Simulation summary

Within perturbation theory (r2SCAN), WBi₆O₁₂ (#148) (temperature: 900, bands: hse06, carriers: electrons, doping: 19) is found to have an ε_∞ used in AMSET of 6.0.
The (201) surface of Na2SnGeS3 (Cm) was studied in DFT-r2SCAN, where its surface energy γ equals 0.30 J/m².
Within r2SCAN+rVV10, a Cd₃SeS₂(103) slab (#139) is found to have a surface energy γ of 0.70 J/m².
K2TlAsTe3 (P213) was studied in r2SCAN+rVV10, where its cell volume per atom equals 36.0 Å^3/atom.
Nb5TcNi2B6 (Cm) (spin-orbit: if heavy) was studied in DFT-r2SCAN, where its electrical resistivity due to phonon scattering at 300 K in the direction of highest conductivity (r²SCAN plus any spin-orbit coupling correction) equals 31.12 μΩ-cm, its ratio of worst-direction to best-direction resistivity in r2SCAN, after any SOC correction equals 1.82, its Ziman resistivity ρ_e-ph at T = 77 K (r²SCAN plus SOC correction, if any) equals 3.12 μΩ-cm, its phonon-limited (1/ρ)(dρ/dT) at T = 300 K equals 0.446 % per K, its Drude momentum relaxation time of electrons at 300 K in r2SCAN, with any spin-orbit coupling correction included equals 14.2 fs and its plasma energy ħω_p calculated with r2SCAN, including any SOC shift equals 2.88 eV.
CsTiMoO₈As (#143) was studied in DFT-r2SCAN, where its formation enthalpy equals -2.25 eV/atom.
HgGa2Si6Se2 (R-3m) was studied in r2SCAN+rVV10, where its E_hull (compound itself excluded from the hull) equals 25 meV atom⁻¹ and its cohesive energy of the solid equals 3.96 eV/atom.
PaLaO₄ (#141) was studied in DFT-HSE06, where its cell volume per atom equals 13.8 Å^3/atom.
Co₆Zr₂B (#225) was studied in DFT-r2SCAN, where its crystallographic density D_x equals 8.54 g/cm3, its E_hull (compound itself excluded from the hull) equals 87 meV atom⁻¹, its cohesive energy of the solid equals 5.35 eV/atom and its density of states at the Fermi level equals 0.36 per eV per atom.
marcasite-type OsSb₂ was studied in Boltzmann equation in r2SCAN, where its ratio of coherence conductivity κ_c to total lattice thermal conductivity κ_L at 300 K (BTE with the r2SCAN functional) equals 0.31 %, its lattice thermal conductivity anisotropy ratio κ_max/κ_min at 300 K (BTE, r2SCAN) equals 1.10, its κ_lat along the lowest-conductivity axis (T = 300 K, BTE, r²SCAN) equals 24.55 W m⁻¹ K⁻¹, its mean fractional phonon linewidth ⟨Γ/ω⟩ at T = 300 K from r²SCAN equals 0.3 % and its lattice thermal conductivity (κ_xx + κ_yy + κ_zz)/3 at 300 K (r2SCAN, BTE) equals 25.49 W m⁻¹ K⁻¹.
CoTe₃ (#58) was studied in Meep, on r2SCAN+rVV10, where its wire grid polarizer contrast ratio at 365 nm equals 35.1 dB and its WGP transmission T (λ = 365 nm) equals 66 %.
Within revTPSS, LaSr₂ (#129) is found to have a cell volume per atom of 47.1 Å^3/atom.
Ti₂CaO₄ (#63) was studied in r2SCAN+U, where its cell volume per atom equals 11.1 Å^3/atom. Experimentally, it has a volume of 10.87 Å³/atom (diffraction).
HgPb₂Se₃ (#160) was studied in r2SCAN+rVV10, where its cell volume per atom equals 29.5 Å^3/atom.
Nb₃InS₆ (#189) was studied in DFT-r2SCAN, where its formation enthalpy equals -1.19 eV/atom.
Within DFT-r2SCAN, a CuZrHf(010) slab (#12) is found to have a work function Φ of 3.53 eV.
Within DFT-r2SCAN, La₃B₁₅H₂ (#139) is found to have a cell volume per atom of 10.2 Å^3/atom.
Within DFT-r2SCAN, BeMgSi₂As₄ (#82) is found to have a formation enthalpy of -0.31 eV/atom.
Within ensemble Monte Carlo (on r2SCAN's valleys corrected by HSE06), Cd₂GeSiAs₄ (#82) is found to have a drop in electron drift velocity from its peak to its value at twice the peak field of 25 %, a maximum electron drift velocity of 2.03 10⁷ cm/s, an electric field to reach 90% of the maximum electron drift velocity of 2.6 kV/cm, a μ_e along the field (Monte Carlo) of 9200 cm²/Vs, a threshold field E_th for peak electron velocity of 3.6 kV/cm and an ensemble-averaged electron energy at a field strength of 100 kV/cm of 0.713 eV.
Within r2SCAN+rVV10, In₄As₃P (#25) is found to have a formation enthalpy of -0.36 eV/atom.
SiB₄O₈ (#5) was studied in DFT-r2SCAN, where its cell volume per atom equals 8.1 Å^3/atom.
Within r2SCAN+rVV10, NbO2I (Ama2) is found to have a cell volume per atom of 19.3 Å^3/atom.
Within r2SCAN's bands fitted to HSE06's (with spin-orbit coupling), SrGe₂As₂ (#105) (temperature: 300, bands: hse06, carriers: holes, doping: 19) is found to have a HSE06+SOC band gap of the bands used of 0.53 eV.
Within DFT-r2SCAN, a Re₂WC₂(202̄3) slab (#194) is found to have a surface energy γ of 3.82 J/m².
Within DFT-r2SCAN, an Al₃Re₄(145̄0) slab (#148) is found to have a work function Φ of 4.69 eV.
BiBa₃N₆ (#200) was studied in DFT-r2SCAN, where its crystallographic density D_x equals 3.74 g/cm3, its E_hull (compound itself excluded from the hull) equals 195 meV atom⁻¹, its cohesive energy of the solid equals 4.15 eV/atom and its density of states at the Fermi level equals 0.60 per eV per atom.
Within r2SCAN+rVV10 with independent particles and G0W0's gap, InLiTe₂ (#26) (gap: G0W0, wavelength: 589, thickness: 500) is found to have a polarization anisotropy of the absorption onset of 0.17 eV, an absorption coefficient at 589 nm of 0.00 per μm, a theoretical maximum solar cell efficiency for a film 500 nm thick of 14.9 % and an independent-particle electronic dielectric constant of 6.10.
Within DFT-r2SCAN, RbZn2Sb2 (I4/mmm) is found to have a magnetic moment per atom of 0.00 μB per atom.
Within r2SCAN+U, CrCaP₂O₇ (#14) is found to have a crystallographic density D_x of 3.30 g/cm3 and an E_hull (compound itself excluded from the hull) of 19 meV atom⁻¹.
Ir₈V₂Nb₃Ta₃Ge₈ (#25) was studied in DFT-r2SCAN, where its bulk modulus K equals 208 GPa.
Within DFT-r2SCAN, the (001) surface of CuAl4Sb3Te2 (I-4m2) is found to have an ionization potential of 5.36 eV.
RbB2AsO6 (I-42d) was studied in DFT-r2SCAN, where its crystallographic density D_x equals 3.88 g/cm3, its E_hull (compound itself excluded from the hull) equals 19 meV atom⁻¹ and its cohesive energy of the solid equals 5.42 eV/atom.